Calculated properties

Ta6Mo (C2/m), +3% axial strain in the [010] direction by DFT-PBEsol => average volume per atom 17 A^3/atom
GeSnI4, atomically thin sheet by HSE06+D3(BJ) => computed band-gap energy 2.5 eV
NbMo3As4 (Pm), +0.5% equibiaxial strain in (001) by PET-MAD-S 1.6 (machine-learned potential) => energy difference ΔE with respect to the unstrained lattice 0.468 meV per atom, mean in-plane stress σ∥ (positive = tensile) 0.893 GPa
YSc2InN4 (P2/m) by DFT-PBEsol => K0 190 GPa
HfSi5Ge6 (Cm) by vdW-DF-cx => computed band-gap energy 0.0 eV
delta-MoN (P63mc) by BLYP => average volume per atom 11 A^3/atom [observed: volume 10.01 Å³/atom (diffraction)]
TaNbS5 (Pmn21) by DFT-PBE => average volume per atom 32 A^3/atom
RuBiCl (P3m1), on the lattice of NbBiCl by rev-vdW-DF2 => mean NN distance 2.609 Å, mean Ru-site bond distance (CN = 3) 2.503 Å